Calculated properties

Calculations on NbON (space group I41md) with hybrid DFT (HSE06) yield a computed band gap of 2.07 eV. Measurements on NbON (P21/c) find an optical gap of 2.1 eV (at an unstated temperature, on a film).
Calculations on Li3IrGe (space group R3m, rhombohedral) with DFT (r2SCAN) yield a computed band gap of 0.00 eV.